Calculated properties

| Formula | Symmetry | System | Theory | Remark | Result | measured |
|---|---|---|---|---|---|---|
| Be₄ZrTi | #71 | - | r2SCAN meta-GGA | - | wavenumber of the lowest-lying optical phonon at the Brillouin zone centre (negative if imaginary) 87.83 cm^-1 | - |
| AlB2-type ScB₂ | #191 | - | r2SCAN meta-GGA | - | wavenumber of the lowest-lying optical phonon at the Brillouin zone centre (negative if imaginary) 419.4 cm^-1 | - |
| HgZn₂In₂O₆ | #160 | - | MACE-MPA-0 (machine-learned potential) | - | wavenumber of the lowest-lying optical phonon at the Brillouin zone centre (negative if imaginary) 25.03 cm^-1 | - |
| NbNiCu | #107 | - | r2SCAN meta-GGA | - | enthalpy of formation 0.0 eV per atom | - |
| η-AuSn₄ | #68 | - | DFT-LDA | - | enthalpy of formation -0.1 eV per atom | AuSn4 (η, Aea2): formation enthalpy -38.7 kJ/mol (273 K) |
| Cu₂SnTe₃ | #44 | - | r2SCAN meta-GGA | - | electronic density of states near the Fermi level (within about 0.2 eV) 0.093 states/eV per atom | - |
| CsCdInBr₂Cl₄ | #5 | - | DFT (PBEsol) | without LO-TO splitting | top zone-centre optical mode 255 cm^-1 | - |
| BCl | #137 | under an applied pressure of 1 GPa | DFT-LDA | - | mean atomic volume 18 Å3/atom | BCl (P42/nmc) at ambient pressure: volume 22.29 Å³/atom (diffraction) |